First-principles data

compound; symmetry; case; functional; remark; result; observed
bismuth (Bi); P63/mmc; -; PBE; -; "density of states within about 0.4 eV of the Fermi level 0.646 states/eV per atom; Drude plasma energy (mean over directions) 8.971 eV; Drude plasma energy (in the basal plane) 9.140 eV; Drude plasma energy (along c) 8.624 eV; resistivity times mean free path, ρλ (mean over directions) 7.750 10⁻¹⁶ Ω m²; resistivity times mean free path, ρλ (in the basal plane) 7.457 10⁻¹⁶ Ω m²"; -
Mo2SSe2Te; P3m1; at 8 GPa; PET-OMAD-S+D3(BJ) (machine-learned potential); without LO-TO splitting; highest zone-center phonon frequency 441 cm⁻¹; -
GeSiN2O; P21; +2.4% isotropic strain within the (001) plane; PBEsol; -; "lattice constant a 5.500 Å; lattice constant b 5.109 Å; lattice constant c 5.346 Å; density 3.598 g/cm³; mean distance to the nearest neighbour 1.708 Å; shortest distance from Ge to its first shell of neighbours 1.775 Å"; -
MgZn2O3; Cmc21; -1.5% biaxial strain in the (001) plane; PBEsol; doubtful: the differences between the cells may be largely numerical noise or rounding; mean electron effective mass 0.23 electron masses; -
In5P2As3; Imm2; -; r²SCAN; -; mean electron effective mass 0.03 electron masses; -
Li4Au2InSn; R3m; -; revPBE; -; density of states within about 0.2 eV of the Fermi level 0.299 states/eV per atom; -
Pt2GeSi; P21/m; [010]–[001] shear strain: +1.12%; PBE; -; "mean distance to the nearest neighbour 2.457 Å; shortest distance from Ge to its first shell of neighbours 2.543 Å; longest distance from Ge to its first shell of neighbours 3.020 Å"; -
BiPFe2O6; R3m; without spin polarization; PBEsol; -; volume 12.0 Å³ per atom; -
Ge2SSe; -; free-standing 2D crystal; PBEsol; -; mean in-plane Young's modulus of the sheet 41.00 N/m; -
γ-InSe; R3m; -; PBE+D3(BJ); -; energy relative to the P63/mmc structure -2.19 meV/atom; -
cadmium phosphide (Cd3P2); Ia-3; -; RPBE; -; computed smallest direct gap 0.195 eV; Cd3P2 (P42/nmc): band gap 0.55 eV (bulk)
WVSe2Te2; P3m1; -; LDA; -; net magnetic moment 0.11 μB per atom; -
ScGaO3; C2/m; -; MACE-MPA-0 (machine-learned potential); -; volume 11.4 Å³ per atom; -
ScInGa2O6; R3; +1.5% biaxial strain in the (0001) plane; PBEsol; -; "energy relative to the unstrained cell 5.244 meV/atom; mean in-plane stress, positive in tension 5.582 GPa"; -
PbBi; P4/mmm; -; PBE; -; volume 32.1 Å³ per atom; -
alpha-quartz SiO2; P3121; +2.4% biaxial strain in the (0001) plane; PBEsol; without LO-TO splitting; highest zone-center phonon frequency 1148 cm⁻¹; unstrained SiO2 (P3221): highest zone-centre phonon 1157 cm⁻¹ (1.5 K, infrared reflectivity fit)
AlBNP; P-6m2; -0.75% biaxial strain in the (0001) plane; PBE+D3; -; computed smallest direct gap 0.952 eV; -
TaNbCo4; P-6m2; -0.8% biaxial strain in the (0001) plane; PET-OMat-S (machine-learned potential); -; "energy relative to the unstrained cell 2.169 meV/atom; mean in-plane stress, positive in tension -3.470 GPa"; -
MnZn2O3; Immm; -; PBE+U; -; "lattice constant a 3.095 Å; lattice constant b 4.418 Å; lattice constant c 9.303 Å"; -
6R-lead iodide; -; -; r²SCAN+rVV10; -; volume 42.6 Å³ per atom; volume 41.84 Å³/atom (diffraction)
Ir2GaPb; P-6m2; keeping the Ir2GaSb lattice; PBEsol; -; "density of states within about 0.2 eV of the Fermi level 0.496 states/eV per atom; mean Fermi velocity 4.097 10⁵ m/s"; -
NbMo3Te8; Pm; -; PBE+D3(BJ); -; "lattice constant a 6.404 Å; lattice constant b 3.489 Å; lattice constant c 13.13 Å; density 7.953 g/cm³; mean distance to the nearest neighbour 2.741 Å; β of the conventional cell 94.25 °"; -
PZT 50/50 (Pb2ZrTiO6); Imm2; -; PBE; -; mean electron effective mass 0.93 electron masses; -
rhombohedral bismuth ferrite; R3c; +3.6% isotropic strain within the (0001) plane; PET-OMat-S (machine-learned potential); -; "energy relative to the unstrained cell 28.58 meV/atom; mean in-plane stress, positive in tension 9.232 GPa"; -
AlBiFe2O6; R3; -; RPBE; -; formation energy -1.46 eV per atom; -
Ta2Nb3C5; Immm; -; PBEsol; doubtful; density of states within about 0.2 eV of the Fermi level 0.334 states/eV per atom; -
Ba2H3NO6; P-62m; uniaxially strained by +2% along [0001]; PBE+D3(BJ); -; "energy relative to the unstrained cell 1.212 meV/atom; uniaxial stress, positive in tension 1.482 GPa"; -
SnSi2Ge3; P3m1; -; r²SCAN; -; lowest optical phonon at the zone centre (negative if imaginary) 53.63 cm⁻¹; -
Ag4In; Ccce; -; PBEsol; -; volume 19.7 Å³ per atom; -
BaMoS4; I41/a; uniaxially strained by -1% along [001]; TPSS; -; computed band gap 1.22 eV; -
InGa3As4; Cm; -0.8% isotropic strain within the (100) plane; PBE; -; "lattice constant a 15.41 Å; lattice constant b 4.106 Å; lattice constant c 7.115 Å; density 5.179 g/cm³; mean distance to the nearest neighbour 2.506 Å; shortest distance from As to its first shell of neighbours 2.467 Å"; -
K2TeBrF6; Fm-3m; -; WC; -; density of states within about 0.2 eV of the Fermi level 0.382 states/eV per atom; -